DFT results

BiAs3Se6 (P21/m), (010) surface, 5.7 Å film by PET-OMAD-S (machine-learned potential) -> surface formation energy 0.42 J m⁻²
MgPdCuO4 (Imma), Zn replacing Cu (Zn_{Cu}), 1 in 4 by r2SCAN -> cell length a 5.794 Å, lattice parameter b 5.971 Å, cell parameter along the c axis 8.942 Å, ⟨d⟩ from the doped site to its 4 NNs 2.033 Å, volume change per atom 0.095 %
Li8O2Br3Cl (Amm2) by PBEsol+D3 -> volume 14.0 Å³ per atom
CdHgSSe (P3m1) by HSE06 -> calculated minimum direct energy gap 0.705 eV
KRbMnF5 (Pmmm) by CHGNet 0.3.0 (machine-learned potential) (remark: doubtful: the cell and its end members may not have kept one structure) -> mixing enthalpy with respect to P4/mmm Rb2MnF5 and P4/mmm K2MnF5 -0.329 meV/atom
ScPtGaAl (Cmc21), (110) surface, 11.5 Å film by optB88-vdW (remark: doubtful: it includes the strain energy of another functional's geometry) -> surface formation energy 1.85 J m⁻²
CsCrI3 (Pbcn), Cl substituting for I (site 1 of 2), 1 in 24 by GAM -> net magnetic moment of the simulation cell (spin only) 32 μB, maximum local spin moment 3.838 μB
MnCoPdNi (P42/mmc), neutral Mn vacancy (V_{Mn}), 32-atom cell by PBEsol -> density of states within about 0.4 eV of the Fermi energy 1.351 states/eV per atom, spin polarization near E_F -14.23 %, net magnetic moment of the simulation cell (spin only) 41.78 μB, maximum local spin moment 3.272 μB
SrPdAs (P63/mmc), Co replacing Pd (Co_{Pd}), 1 in 8 by PBEsol -> spin polarization near E_F -15.76 %, net magnetic moment of the simulation cell (spin only) 2.461 μB, maximum local spin moment 1.477 μB
Ir5Rh4Co(110) slab (P4/mmm), 7.6 Å film by r2SCAN -> density of states within about 0.2 eV of the Fermi energy 1.444 states/eV per atom, spin polarization near E_F -6.51 %, maximum local spin moment 2.167 μB
Be17Ta2 (R-3m), neutral Be-on-Ta antisite, 38-atom cell by PBEsol -> density of states within about 0.4 eV of the Fermi energy 0.155 states/eV per atom
magnesium germanium nitride(110) slab (I-42d), 5.0 Å film by HSE06 -> calculated minimum direct energy gap 2.783 eV [expt.: MgGeN2 (Pna21): band gap = 4.28 eV (film, optical transmittance)]